We ran revTPSS on Fe2Co2PdPtNi2 (Pmmm) (1 + 1 superlattice) and found that its net spin moment is 1.4 μ_B/atom.
We ran rSCAN on trigonal cadmium manganese oxide (CdMnO2) (P3m1) (remark: not the ground state) and found that its net spin moment is 1.2 μ_B/atom.
When tetragonal intermetallic NiPd (P4/mmm) (SL with (m, n) = (3, 3)) is calculated with revPBE, the net spin moment is 0.4 μ_B/atom.
We ran DFT-LDA on monoclinic intermetallic Co4AgAuZn2 (P2/m) (SL with (m, n) = (1, 1)) and found that its net spin moment is 0.7 μ_B/atom.
We ran GGA-PBEsol on tetragonal intermetallic Fe2Co3Ni3 (P-4m2) and found that its net spin moment is 1.5 μ_B/atom.
When WMoCo6 (P-6m2) is calculated with DFT-LDA, the net spin moment is 0.1 μ_B/atom.
We ran GGA-PBEsol on Ti2TaCrC2 (P63/mmc) and found that its net spin moment is 0.4 μ_B/atom.
When rhombohedral bismuth iron ruthenium oxide (Bi2FeRuO6) (R3) (SL with (m, n) = (1, 1)) is calculated with revTPSS, the net spin moment is 0.4 μ_B/atom.
When orthorhombic Co2FeMnNi2Pt2 (Pmmm) (SL with (m, n) = (2, 2)) is calculated with GGA-PBE, the net spin moment is 1.4 μ_B/atom.
When MoVTeSSe2 (P3m1) (1 + 1 superlattice) is calculated with r2SCAN meta-GGA, the net spin moment is 0.2 μ_B/atom.
When trigonal manganese iron nickel germanide (MnFeNi2Ge2) (P-3m1) (SL with (m, n) = (1, 1)) is calculated with revPBE, the net spin moment is 0.9 μ_B/atom.
We ran GGA-PBE on L21 Co2MnTi and found that its net spin moment is 1.2 μ_B/atom.
When MnCrRhCo (P4/mmm) (2 + 2 superlattice) is calculated with GGA-PBEsol, the net spin moment is 1.7 μ_B/atom.
We ran DFT-LDA on monoclinic As2CoMnP2 (P2) (SL with (m, n) = (2, 2)) and found that its net spin moment is 0.1 μ_B/atom.
When monoclinic intermetallic MnFeCoNi2 (Pm) (SL with (m, n) = (1, 1)) is calculated with GGA-PBE, the net spin moment is 1.7 μ_B/atom.
We ran DFT-LDA on a sheet of Cr2S2Se (remark: doubtful: the cells may be in different spin or electronic states, so their differences needn't come from the stated change) and found that its net spin moment is 0.9 μ_B/atom.
When WFe2Al (Fm-3m) is calculated with GGA-PBEsol, the net spin moment is 0.2 μ_B/atom.
When a sheet of MnS2 is calculated with HSEsol (remark: not the ground state), the net spin moment is 1.0 μ_B/atom.
Experimentally, CrTe (P63/mmc) has a saturation moment per atom of 1.2 μB (hexagonal pyrrhotite structure, 0 K). We ran GGA-PBEsol on NiAs-type CrTe (P63/mmc) and found that its net spin moment is 1.7 μ_B/atom.
When hexagonal ordered MnSb0.5As0.5 (P-6m2) (SL with (m, n) = (1, 1)) is calculated with GGA-PBEsol, the net spin moment is 1.4 μ_B/atom.
We ran LAK on NiPt2 (Fm-3m) and found that its net spin moment is 0.7 μ_B/atom.
Experimentally, FeB (beta-FeB type, Pnma) has a saturation moment per atom of 0.55 μB (4 K, magnetometry). We ran GGA-PBE on orthorhombic iron monoboride (Cmcm) and found that its net spin moment is 0.7 μ_B/atom.
We ran GGA-PBE on a sheet of VPO3 (two layers, turned 180°, O over O) (remark: doubtful: the cells may be in different spin or electronic states, so their differences needn't come from the stated change) and found that its net spin moment is 0.3 μ_B/atom.
We ran rSCAN on an atomically thin sheet of CrIP (180°-twisted bilayer with P in the hollow position) and found that its net spin moment is 0.7 μ_B/atom.
When hexagonal cobalt germanide (Co3Ge2) (P-6m2) is calculated with GGA-PBE, the net spin moment is 0.4 μ_B/atom.
When CuCo2Ge2 (Pmma) is calculated with GGA-PBE, the net spin moment is 0.1 μ_B/atom.
We ran DFT-LDA on hexagonal intermetallic Mn3Fe3Sn2 (P-6m2) and found that its net spin moment is 1.4 μ_B/atom.
When TiWV2O8 (P2) (1 + 1 superlattice) is calculated with SCAN, the net spin moment is 0.3 μ_B/atom.
We ran GGA-PBE on orthorhombic ordered CoGe0.5Si0.5 (Pmn21) and found that its net spin moment is 0.2 μ_B/atom.
When an atomically thin sheet of nickel bromide (bilayer, 180° twist, Br above subsurface Br) is calculated with HSE06 hybrid DFT, the net spin moment is 0.7 μ_B/atom.
Measurements on FeCoPdNi (alloy, Fm-3m) find a saturation moment per atom of 1.453 μB (50 K, isothermal magnetization). When orthorhombic intermetallic FeCoPdNi (Pmmm) is calculated with GGA-PBE, the net spin moment is 1.4 μ_B/atom.
We ran r2SCAN+rVV10 on a sheet of CoO2 (two layers, parallel, O over a deeper O) and found that its net spin moment is 0.3 μ_B/atom.